ZnGeTeO6 (P312, trigonal) was studied in r2SCAN meta-GGA, where its formation energy per atom equals -1.43 eV per atom.
Within r2SCAN meta-GGA, the (111) surface of ZrCuZn5 (P4/mmm) is found to have a surface formation energy of 1.47 J m⁻².
Within r2SCAN meta-GGA, hcp Dy (P63/mmc) is found to have a V/N of 32.3 A^3/atom. When it is measured, the volume is 31.52 Å³/atom (diffraction).
NbBi3La12O28 (C2/m, monoclinic) was studied in r2SCANh, where its magnetic moment per atom equals 0.00 μB/atom.
InMg2CuSe4 (I-42m, tetragonal) was studied in r2SCAN meta-GGA, where its formation energy per atom equals -1.00 eV per atom.
Th4Ge3N2 (C2/m, monoclinic) was studied in r2SCAN meta-GGA, where its V/N equals 24.1 A^3/atom.
Within r2SCAN meta-GGA, AlGaZnO4 (Cmcm, orthorhombic) is found to have a shear modulus of 77 GPa and a Young's modulus of elasticity of 203 GPa.
Cd2Si2BiP3(001) (C2, monoclinic) was studied in r2SCAN+rVV10 (remark: may be polar), where its surface formation energy equals 0.79 J m⁻².